Computed values

marcasite iron disulphide in Pnnm, no. 58, +2% biaxial strain parallel to (001), zero out-of-plane strain; PET-OMAD-S (machine-learned potential); lowest zone-centre optic mode frequency (negative when imaginary) 195.8 cm-1
CSi3 in P-4m2, no. 115; GFN1-xTB (tight binding); Hill-averaged shear modulus GH 67.34 GPa; Hill Young's modulus EH 172.1 GPa; C11 221.6 GPa; C12 73.58 GPa; C13 94.72 GPa; C33 192.5 GPa
ordered W0.5Mo0.5SSe, nanosheet, uniaxial strain of +1.6% parallel to the shortest primitive vector; DFT-PBE; lowest zone-centre optic mode frequency (negative when imaginary) 113.3 cm-1
Mg2ScGa3O8 in Cm, no. 8, -1.5% (001) biaxial strain; DFT-PBE; maximum first-shell bond length around gallium 2.103 Å; strain perpendicular to the (001) plane 1.673 %
AlBP2 in R3m; r2SCAN+D3(BJ); C33 298.3 GPa; C44 68.08 GPa; polycrystalline Poisson's ratio ν (Hill average) 0.214; HV (empirical estimate) 11.86 GPa; polycrystalline longitudinal sound velocity 9.098 km/s; aggregate shear-wave velocity VS 5.485 km/s
tungsten disulphide (WS2), nanosheet, uniaxial ΔL/L0 = +0.5% along the in-plane direction orthogonal to a shortest lattice vector; MACE-MPA-0+D3(BJ) (machine-learned potential); lowest zone-centre optic mode frequency (negative when imaginary) 266.6 cm-1
zinc germanium dinitride (ZnGeN2) in R3m, no. 160; RPBE; C44 64.37 GPa
NaAgClBr in R3m; PBE+D3; lowest zone-centre optic mode frequency (negative when imaginary) 68.42 cm-1
kesterite-type copper zinc tin selenide, +1% (001) biaxial strain; DFT-PBE; strain energy Es 0.937 meV/atom; average of the two in-plane principal stresses (tension taken as positive) 0.648 GPa
La3YO6 in Cm, -1% biaxial strain in the (001) plane; PET-OMat-S (machine-learned potential); volume 15.7 Å³ per atom
Cu3Au-type Pt3Zn; DFT-r2SCAN; DOS within ~0.2 eV of EF 0.958 states/eV per atom; average vF 3.981 10⁵ m/s
Cs2Te3 in Cmc21; DFT-r2SCAN; theoretical lowest direct band-gap energy E_dir 0.901 eV
ordered Sc0.75In0.25N in Pmmm, no. 47; DFT-PBE; lowest zone-centre optic mode frequency (negative when imaginary) 119.9 cm-1
cobalt monoaluminide (CoAl) in P2_13, no. 198; DFT-PBE; ρ_calc 5.889 g/cm³; mean nearest-neighbour distance 2.381 Å; unit-cell edge length a 4.593 Å; ⟨dNN⟩ (Al site, 13-fold coordination) 2.637 Å [observed: CoAl (Pm-3m): density = 6.04 g/cm³]
fcc Ir in Fm-3m, -0.75% biaxial strain in the (111) plane; DFT (LDA); volume 13.8 Å³ per atom [observed: unstrained Ir (Fm-3m): volume = 14.15 Å³/atom (diffraction)]
LiBi6Se8 in R-3, no. 148; vdW-DF-cx; DOS within ~0.4 eV of EF 0.417 states/eV per atom
CsRbZrCl6 in F-43m, no. 216; DFT-r2SCAN (remark: doubtful: it includes the strain energy of another functional's geometry); formation enthalpy -2.29 eV atom⁻¹
Cd2HgSTe2 in Imm2, no. 44, +1.6% [001] uniaxial strain; DFT-PBEsol; strain energy Es 0.547 meV/atom; uniaxial stress (+ tensile, − compressive) 0.383 GPa
Al3SbAs2 in P3m1, no. 156, -3% (0001) biaxial strain; GLLB-SC; theoretical band gap 0.98 eV
barium yttrium tantalate (Ba2YTaO6) in Fm-3m, no. 225, P = 2.5 GPa; SCAN; theoretical band gap 4.00 eV [observed: Ba2YTaO6 (Fm-3m) at ambient pressure: band gap = 4.6 eV (powder, diffuse reflectance)]
β-trisilicon tetranitride, relaxed from P63; PET-OMAD-S (machine-learned potential); volume 10.5 Å³ per atom [observed: volume = 10.39 Å³/atom (200 K, diffraction)]
Sn3GeSi2N8 in Pm; DFT-PBE (remark: doubtful); hole conductivity effective mass (directional harmonic mean) 1.954 m0
Co4Al3Fe in P4/mmm, no. 123, +3% (100) biaxial strain; DFT-r2SCAN; magnetization M 0.75 μB/atom
Cs2ScTlCl6 in Fm-3m, no. 225; DFT-PBEsol; unit-cell edge length a 10.93 Å; ρ_calc 3.700 g/cm³; mean nearest-neighbour distance 2.803 Å; minimum distance from Sc to its nearest neighbors 2.470 Å; maximum first-shell bond length around scandium 2.470 Å